Sc₂Ge₂S₅ (P3̄m1) by rev-vdW-DF2 => length of lattice vector a 3.760 Å, c-axis lattice parameter 15.18 Å, volumetric mass density 3.534 g cm⁻³, average distance from each atom to its closest neighbor 2.597 Å, avg. interlayer spacing 15.18 Å
CaCuF₄ (I4/mcm) by DFT (PBE) => length of lattice vector a 5.483 Å, c-axis lattice parameter 10.42 Å; vs experiment: a = 5.377, c = 10.32 Å (diffraction)
β-trisilicon tetranitride (P6₃/m) by DFT (PBE) => length of lattice vector a 7.664 Å, c-axis lattice parameter 2.926 Å; vs experiment: a = 7.608, c = 2.911 Å (β (hP14))
WMoSe4, sheet by DFT (PBEsol) => length of lattice vector a 3.269 Å, cell length b 5.663 Å, average distance from each atom to its closest neighbor 2.518 Å, vertical distance between the top and bottom atoms 3.338 Å, average distance between Se and its 3 nearest neighbours 2.519 Å
TaMo₃S₈ (P6̄m2) by r2SCAN+D3(BJ) => length of lattice vector a 3.210 Å, c-axis lattice parameter 24.54 Å
SnGeS₄ (P2/m) by PBE+D3(BJ) => length of lattice vector a 5.766 Å, cell length b 3.539 Å, c-axis lattice parameter 6.151 Å, volumetric mass density 4.228 g cm⁻³, average distance from each atom to its closest neighbor 2.463 Å, ∠(a, c) of the conventional cell 90.16 degrees
InGaSSe, Pb-for-In substitution in a sheet, 1 in 9 by DFT (PBE) => length of lattice vector a 3.890 Å, vertical distance between the top and bottom atoms 5.184 Å, mean dopant-site bond length (CN = 4) 2.754 Å, change in the in-plane area per atom 1.289 %
galena (lead monosulfide), P-for-S substitution, 1 in 16 by DFT (r2SCAN) => length of lattice vector a 5.959 Å, mean dopant-site bond length (CN = 6) 2.921 Å, relative change in volume per atom -0.802 %
LaScAl₂O₆ (Imm2) by DFT (PBE) => length of lattice vector a 5.347 Å, cell length b 7.487 Å, c-axis lattice parameter 5.260 Å
SnGe₃ (P3m1) by DFT (r2SCAN) => length of lattice vector a 4.146 Å, c-axis lattice parameter 13.86 Å
spinel magnesium gallium oxide by DFT (PBEsol) => length of lattice vector a 8.363 Å; vs experiment: a = 8.281 Å (spinel, single crystal, mainly inverse cation distribution)
KLiNb₂O₆ (P1) by DFT (PBE) => length of lattice vector a 5.356 Å, cell length b 5.356 Å, c-axis lattice parameter 6.988 Å